Calculated properties

Compound	Symmetry	System	Functional	Remark	Result	experiment
Ga4HgS8Zn	C2, no. 5	at 3 GPa	revPBE	-	CBM effective mass 0.22 m_e	-
CoNi2Pd3	Amm2, no. 38	-	TPSS	-	DOS within ~0.2 eV of EF 1.354 states/eV per atom; spin polarization near the Fermi level -78.01 %; largest local spin magnetic moment μ_spin 2.021 Bohr magnetons	-
Cr2N2NbTa	P4mm, no. 99	-	PET-OMat-S (machine-learned potential)	-	C44 109.8 GPa; νH 0.283; polycrystalline longitudinal sound velocity 7.049 km/s; transverse sound velocity vt of the polycrystalline aggregate 3.879 km/s; Debye temperature (elastic) 573.8 K	-
tetrataenite (FeNi)	-	-	PBEsol	-	unit-cell parameter a 2.473 Å; length of lattice vector c 3.523 Å; D_calc 8.827 g cm⁻³; average nearest-neighbor distance 2.473 Å; shortest Fe–neighbor distance in the first coordination shell 2.473 Å; longest Fe–neighbour distance in the first coordination sphere 2.482 Å	a = 2.533, c = 3.582 Å (tetrataenite, tetraauricupride type, primitive tetragonal cell, Z=1); FeNi (tetrataenite, P4/mmm): density 8.275 g/cm³ (calculated from cell)
Ge2S3Sn	Cm, no. 8	-	PET-OMAD-S (machine-learned potential)	doubtful: it relaxed to a cell whose proportions differ from the given one's by over 8%	V/N 20.9 Å³/atom	-
GaYO3	P3m1	-	PBEsol	-	CBM effective mass 0.27 m_e	-
NbRu2Ti	Fm-3m, no. 225	-	r²SCAN+rVV10	doubtful	DOS within ~0.2 eV of EF 0.771 states/eV per atom	-
wurtzite AlN	-	-0.8% uniaxial deformation along [11-20]	PBEsol	-	V/N 10.4 Å³/atom	unstrained AlN (P63mc): volume 10.43 Å³/atom (diffraction)
ClPb2Sb	P3m1, no. 156	-	PBEsol	-	lowest optical phonon frequency at Γ (imaginary shown as negative) 49.25 cm⁻¹	-
C3Hf8N3	C2/m, no. 12	ε_biax = -1% in the (001) plane	PET-OMAD-S (machine-learned potential)	-	V/N 13.3 Å³/atom	-
tetragonal perovskite O3SnTi	-	-	PBEsol	-	V/N 12.9 Å³/atom	-
LiSbO3	R-3	-1.5% biaxial strain in the (11-20) plane	SCAN	-	V/N 10.9 Å³/atom	unstrained LiSbO3 (Pnna): volume 10.78 Å³/atom (diffraction)
GaS	R-3m, no. 166	-1% uniaxial deformation along [1-100]	LDA	-	theoretical electronic band gap 1.45 eV	GaS (3-layer polytype, R-3m): band gap 2.55 eV (film, room-temperature photoluminescence)
Na2O3Te	Pma2, no. 28	+1.5% uniaxial deformation along [100]	RPBE	-	direction-averaged hole mass mh (harmonic mean) 1.855 m_e	-
Bi3Ga2SbTl2	Pm, no. 6	ε_biax = -3.6% in the (001) plane	PET-OMat-S (machine-learned potential)	doubtful: it relaxed to a cell whose proportions differ from the given one's by over 8%	V/N 30.1 Å³/atom	-
L11 CuNi	R-3m, no. 166	ε_biax = -2% in the (0001) plane	WC	doubtful	magnetization M 0.00 μB per atom	-
GeSi	P-3m1, no. 164	ε_biax = +3% in the (0001) plane	PBE	-	out-of-plane strain normal to (0001) -0.804 %	-
SiZr	Cmmm, no. 65	-	LAK	-	V/N 18.7 Å³/atom	SiZr (Cmcm): volume 17.49 Å³/atom (diffraction)
PtSe2	-	sheet, +4% uniaxial strain in its plane, at right angles to a shortest lattice vector, other dimensions held	LDA	-	CBM depth below vacuum 4.71 eV	-
Fe2Ho3Ni	P-3m1, no. 164	-	PBE	-	unit-cell parameter a 4.785 Å; length of lattice vector c 5.802 Å	-
LiOH	P4/nmm	-	r²SCAN+D3(BJ)	doubtful: two programs disagree under rev-vdW-DF2	V/N 8.2 Å³/atom	volume 9.08 Å³/atom (diffraction)
AlAuGa	R-3m, no. 166	-	PBEsol	-	theoretical electronic band gap 0.00 eV	-
orthorhombic AgCl2Cs	-	-	PBEsol	-	theoretical minimum direct energy gap 2.482 eV	-
As2PbSn	P-6m2, no. 187	-	WC	-	average electron speed at the Fermi level 7.229 10⁵ m/s	-
fct FePt	-	ε_biax = +0.5% in the (001) plane	LDA	-	out-of-plane strain normal to (001) -0.501 %	-
Mn2Te4Zn	Fd-3m, no. 227	ε_biax = +0.8% in the (110) plane	PBEsol	-	magnetization M 1.13 μB per atom	-
alpha-PbO2-type GeO2	-	-	PBEsol	-	direction-averaged hole mass mh (harmonic mean) 0.637 m_e	-
fcc Pt	-	-	PBE	-	DOS within ~0.2 eV of EF 1.873 states/eV per atom; average electron speed at the Fermi level 4.122 10⁵ m/s; isotropic shear modulus μ (Hill approximation) 52.83 GPa; modulus of elasticity (Hill average) 148.0 GPa; C11 307.1 GPa; C12 220.2 GPa	shear modulus 61 GPa (fcc, commercial purity), Young's modulus 172 GPa (fcc), C11 347 GPa (cubic, single crystal, 298 K), C12 250.7 GPa (cubic, single crystal)
AlB2N2P	Cm, no. 8	-	GW (G0W0@PBE)	-	theoretical electronic band gap 1.77 eV	-
C2K2Pt	P-3m1, no. 164	-	MACE-MPA-0 (machine-learned potential)	-	enthalpy of formation -0.16 eV atom⁻¹	-
zinc-blende BP	-	-1% uniaxial deformation along [110]	CHGNet 0.3.0 (machine-learned potential)	without LO-TO splitting	highest Γ-point phonon frequency 531 cm⁻¹	unstrained BP (zinc blende, F-43m): highest zone-centre phonon 794 cm⁻¹ (300 K, Raman scattering)
Hf2GeSiTe2	P-4m2	-	PET-MAD-S 1.6 (machine-learned potential)	doubtful: it relaxed to a cell whose proportions differ from the given one's by over 8%	lowest optical phonon frequency at Γ (imaginary shown as negative) 61.43 cm⁻¹	-